Simulation summary

Within PBE+D3(BJ), the point defect Br_{Se} (site 2 of 6) in ordered Mg0.5Zn0.5Se (P3m1) (sublattice concentration 1/18) is found to have a calculated largest eigenvalue gap in the neighborhood of the Fermi level of 1.181 eV and a calculated energy gap between occupied and unoccupied states of 0.000 eV.

Cs2SiAs2 (Ibam) was studied in PBEsol, where its lattice parameter along the a axis equals 7.542 Å, its length of lattice vector b equals 14.41 Å and its c equals 6.415 Å. As measured, Cs2SiAs2 (Ibam) has a = 7.571, b = 14.425, c = 6.42 Å (diffraction, on the paper's own axes).